First-principles data

| formula | symmetry | case | theory | remark | top zone-centre optical mode [cm-1] | measured |
|---|---|---|---|---|---|---|
| hcp copper | P6$_{3}$/mmc, #194 | uniaxial [11-20] strain of +3% | MACE-MPA-0 (machine-learned potential) | without LO-TO splitting | 236 | - |
| rock-salt lithium hydride | - | +3% strain along [110], no Poisson relaxation | PBE | without LO-TO splitting | 609 | unstrained LiH (Fm-3m): highest zone-centre phonon 590.4 cm⁻¹ (zone-centre TO phonon) |
| ferroelectric lithium metaniobate | R3c, #161 | starting from the monoclinic Cc structure | PBEsol | without LO-TO splitting | 877 | LiNbO3 (R-3): highest zone-centre phonon 738 cm⁻¹ (powder, Raman scattering) |
| In$_{3}$GaN$_{3}$As | P3m1, #156 | - | PBEsol | without LO-TO splitting | 544 | - |
| Fe-Ir-Ni compound FeIrNi$_{2}$ | Pmm2, #25 | - | MACE-MPA-0 (machine-learned potential) | without LO-TO splitting | 248 | - |
| CsAu$_{3}$PCl | P3m1, #156 | - | PET-MAD-S 1.6+D3(BJ) (machine-learned potential) | doubtful: it relaxed to a cell whose proportions differ from the given one's by over 8%; without LO-TO splitting | 378 | - |
| Sn3PbO4 | - | sheet, -1.6% uniaxial strain in its plane, at right angles to a shortest lattice vector | PBEsol | without LO-TO splitting | 532 | - |
| NaTlIn$_{2}$C$_{2}$ (sodium thallium indium carbide) | P-6m2, #187 | - | PBE | without LO-TO splitting | 493 | - |